Computed values

Calculations on CsKTeCl6 (F-43m) (+1% uniaxial strain along [110]) with PET-MAD-S 1.6 (machine-learned potential) yield a volume per atom of 31.1 Å³ per atom.
With GGA-PBE, we obtain for Heusler Ni2MnSn (Fm-3m) a volume per atom of 13.9 Å³ per atom. Measurements on Ni2MnSn (Fm-3m) find a volume of 13.91 Å³/atom (diffraction).
Calculations on GeLi$_{8}$O$_{8}$Pb (Amm2) with SevenNet-0 (machine-learned potential) yield a volume per atom of 10.7 Å³ per atom.
Calculations on Al$_{2}$GaInN$_{4}$ (P$\bar{4}$2m) (applied [110]–[001] shear of +2.25%) with HSE06@PBE yield a computed bandgap of 3.10 eV.